DFT results

compound	space group	case	method	remark	result	experiment
YRhPtSi2	I-4m2	neutral Rh interstitial, 25-atom cell	optPBE-vdW	-	density of states within about 0.4 eV of the Fermi level 0.484 states/eV per atom	-
Cu3 Li1 Mn1 Se4	P-43m, cubic	neutral vacancy on the copper sublattice (VCu), 36-atom cell	HISS	-	net spin moment of the cell 11 μB; largest spin moment on one atom 4.202 μB	-
B1 In1 P2	P3m1, trigonal	(11-20) face, 7.2 Å film	r2SCAN+SOC	-	electron affinity 4.09 eV	-
Zr2Cu2Si2AsP	P4mm	neutral Cu interstitial, 32-atom cell, from the pure elements	PET-OMAD-S (machine-learned potential)	-	formation energy 1.09 eV	-
P6 Sc5 Zr1	C2/m, monoclinic	-	r²SCAN	-	density of states within about 0.4 eV of the Fermi level 0.180 states/eV per atom	-
Co1 Ni3 Rh12	P4/mmm, tetragonal	iridium-for-rhodium substitution (IrRh) (site 1 of 5), 8.33% Ir	rVV10	doubtful	net spin moment of the cell 8.095 μB	-
Hf2 N4 Sc3	C2/m, monoclinic	(0 0 1) face, 13.4 Å film	HSE	-	density of states within about 0.2 eV of the Fermi level 0.374 states/eV per atom	-
Ac1 Br1 F1 I1	R3m, rhombohedral	-	r2SCAN+D3(BJ)+SOC	-	formation energy -3.12 eV/atom	-
Bi1 Sb1 Se3	Pmn2₁, orthorhombic	2D sheet, 1 layer	LDA	-	electron effective mass 0.13 m_e	-
Nd1 Ni2 P2	I4/mmm, tetragonal	(1 0 0) face, 3.9 Å film	PBEsol+U+SOC	-	density of states within about 0.2 eV of the Fermi level 0.617 states/eV per atom; largest spin moment on one atom 2.932 μB; largest orbital moment on one atom, in size 1.398 μB	-
Au4 Ca3 Zn7	P-1, triclinic	-	HSE	-	density of states within about 0.4 eV of the Fermi level 0.340 states/eV per atom	-
GdTe2	P4/nmm	(100) surface, 6.6 Å film	r²SCAN	-	magnetic moment 2.36 μB/atom	-
Cu2 Sc2 Sn1	P4/mbm, tetragonal	(1 0 0) face, 10.6 Å film	N12	-	surface energy 1.56 J/m2	-
Co1 Fe12 Ni3	Pm-3m, cubic	-	LDA	-	volume 10.6 Å³/atom	-
Pt1 S1 Se3 Zr1	Pm, monoclinic	2D sheet, 2 layers	HSE06+D3	-	mean distance to the nearest neighbour 2.487 Å; height between the outermost atoms 9.341 Å; mean spacing of the layers 6.107 Å	-
LTO La₂NiO₄	-	barium-for-lanthanum substitution (BaLa), 25% Ba	r2SCAN+rVV10	-	computed widest gap near the Fermi level 0.516 eV; computed gap between filled and empty levels 0.516 eV	undoped La2NiO4 (Cmce): band gap = 4.0 eV (charge-transfer gap from optical and X-ray absorption spectra)
As8 Sc3 Y5	R-3m, rhombohedral	neutral vacancy on the yttrium sublattice (VY) (site 2 of 3), 32-atom cell, from the pure elements	MS1	doubtful: it includes the strain energy of another functional's geometry	formation energy 6.53 eV	-
Co1 Nb1	Pmma, orthorhombic	-	r2SCAN+rVV10	-	computed band gap 0.00 eV	-
Ag1 In1 Ir1 Mg1	F-43m, cubic	(1 1 0) face, 9.1 Å film	PET-OMAD-S (machine-learned potential)	-	surface energy 1.06 J/m2	-
ordered Sn₀.₂Si₀.₈	Imm2, orthorhombic	-	PBEsol0	doubtful	computed widest gap near the Fermi level 1.065 eV; computed gap between filled and empty levels 1.065 eV	-
Ba1 Co1 O6 Sr1 V1	F-43m, cubic	-	GGA-PBEsol	-	density 6.426 g/cm³; mean distance to the nearest neighbour 2.059 Å; lattice constant a 7.636 Å; mean distance from Sr to its 12 nearest neighbours 2.700 Å; mean distance from Ba to its 12 nearest neighbours 2.700 Å	-
Y5AsSb4	I4/mmm	(110) surface, 12.1 Å film	GGA-PBEsol	-	surface energy 0.63 J/m2	-
Al5 Co2 Cu2 Ir1	C2/m, monoclinic	-	r2SCAN+SOC	-	density of states within about 0.4 eV of the Fermi level 0.457 states/eV per atom	-
Gd1 Mg3	Fm-3m, cubic	(1 1 0) face, 5.1 Å film	optB86b-vdW+U+SOC	not the ground state; doubtful: it includes the strain energy of another functional's geometry	surface energy 0.91 J/m2	-
Ga2BAs3	I-4m2	(100) surface, 3.8 Å film	HISS	-	computed smallest direct gap 2.269 eV	-
Ba2NbN3	C2/c	(001) surface, 6.6 Å film	r2SCAN+D3(BJ)	doubtful: it includes the strain energy of another functional's geometry	surface energy 0.88 J/m2	-
Ni1 Si1 Sr1	P4/nmm, tetragonal	neutral nickel interstitial (Niᵢ), 24-atom cell, from the pure elements	r²SCAN	-	formation energy 0.60 eV	-
ordered AgGaS₀.₅Te₁.₅	C2, monoclinic	neutral vacancy on the gallium sublattice (VGa), 32-atom cell, from the pure elements	r2SCAN+D3(BJ)-ATM	-	formation energy 2.94 eV	-
TaTi2Cr3P3	Amm2	-	PET-OMat-S (machine-learned potential)	-	transverse speed of sound in a polycrystal 4.264 km/s; elastic Debye temperature 599.5 K	-
Al2 Mn1 O8 W1	Cmmm, orthorhombic	(0 1 0) face, 9.7 Å film	GGA-PBEsol	-	magnetic moment 0.25 μB/atom	-
Ni4 Ti3	R-3, rhombohedral	tantalum-for-nickel substitution (TaNi) (14-fold site), 1 in 16	LDA	-	substitution energy 1.23 eV	-
Y2NiZnO6	R-3	-	r²SCAN	-	volume 10.7 Å³/atom	-